Simulation summary

DFT (r2SCAN) gives orthorhombic HN3Si2 (space group Cmc2_1) a cell volume per atom of 10.0 Å³ per atom.

DFT (r2SCAN) gives cubic CaCdIn6 (space group Fm-3m) a cell volume per atom of 25.5 Å³ per atom.

DFT (PBE) gives tetragonal Al8CaZn4 (space group I4/mmm) a cell volume per atom of 17.4 Å³ per atom.

r2SCAN+rVV10 gives orthorhombic CsKS2Te (space group Cmc2_1) a cell volume per atom of 32.3 Å³ per atom.

r2SCAN+rVV10 gives hexagonal BCaLiS3 (space group P-62c) a cell volume per atom of 21.6 Å³ per atom.

DFT (r2SCAN) gives CsInF4 (space group P4/mmm) a cell volume per atom of 19.7 Å³ per atom.

DFT (r2SCAN) gives hexagonal CFO3Tl3 (space group P6_3/m) a cell volume per atom of 18.4 Å³ per atom. Experimentally, CFO3Tl3 (P21/m) has a volume of 18.27 Å³/atom (diffraction).

DFT (r2SCAN) predicts that rhombohedral Ag2F6RhTl (space group R3) has a cell volume per atom of 14.9 Å³ per atom.

DFT (r2SCAN) gives hexagonal CsS2Tm (space group P6_3/mmc) a cell volume per atom of 28.1 Å³ per atom.

r2SCAN+rVV10 gives tetragonal CuS (space group P4_2/mmc) a cell volume per atom of 17.6 Å³ per atom. When CuS (P63/mmc) is measured, the volume is 17.04 Å³/atom (diffraction).

rev-vdW-DF2 gives orthorhombic HLiO2Pb (space group Pmn2_1) a cell volume per atom of 12.3 Å³ per atom.

hybrid DFT (HSE06) gives tetragonal CaO5Zn4 (space group I-4) a cell volume per atom of 12.8 Å³ per atom.